How well do first-principles methods describe Ba2Cr7O14 (R-3m)?

Volume
- calculated, r²SCAN+U: 11.57 Å³/atom
- measured: 11.13 Å³/atom (diffraction)